{"formula": "rhombohedral LaLuO₃", "sg": "No. 167", "case": "at 4 GPa", "xc": "DFT (PBEsol)", "lattice constant a [Å]": 5.904, "unit-cell edge length c [Å]": 14.05, "calculated density [g/cm^3]": 8.503, "mean nearest-neighbour distance [Å]": 2.194, "minimum distance from Lu to any other atom [Å]": 2.169}
{"formula": "orthorhombic TiGe₂O₆", "sg": "No. 21", "case": "on the lattice of SnGe2O6", "xc": "DFT-LDA", "remark": "doubtful", "electron band mass [m_0]": 1.70}
{"formula": "ZrO2", "sg": "Pa-3", "case": "at 8 GPa", "xc": "PET-OMat-S (machine-learned potential)", "remark": "doubtful: this method may have relaxed the cell to another structure than the given one", "volume [A^3/atom]": 10.8, "experiment": "ZrO2 (P21/c) at ambient pressure: volume = 11.72 Å³/atom (diffraction)"}
{"formula": "trigonal ZrMoN₂", "sg": "No. 164", "case": "+3% biaxial strain in the (11-20) plane", "xc": "r2SCAN+D3(BJ)", "volume [A^3/atom]": 11.4}
{"formula": "monoclinic ZrSi₇C₅Ge₃", "sg": "No. 6", "xc": "DFT (PBEsol)", "E_f [eV/atom]": 0.07}
{"formula": "NaCrS2", "sg": "P-3m1", "xc": "DFT (PBEsol)", "stiffness matrix element C44 [GPa]": 30.96, "maximum site-projected spin moment [μB]": 2.878, "νH": 0.255, "polycrystalline longitudinal elastic wave velocity vl [km s⁻¹]": 5.948, "aggregate shear-wave velocity VS [km s⁻¹]": 3.413, "Debye temperature derived from elastic moduli [K]": 434.9, "experiment": "NaCrS2 (R-3m): ordered moment = 2.48 μB (for Cr, powder neutron diffraction)"}
{"formula": "monoclinic ordered Cd₀.₂₅Zn₀.₇₅O", "sg": "No. 8", "case": "-2% biaxial strain in the (100) plane", "xc": "PBE+D3", "electron band mass [m_0]": 0.08}
{"formula": "monoclinic Sn₄S₅Se₂Te", "sg": "No. 8", "case": "+2.25% biaxial strain in the (001) plane, other dimensions held", "xc": "rSCAN", "calculated electronic band gap [eV]": 0.48}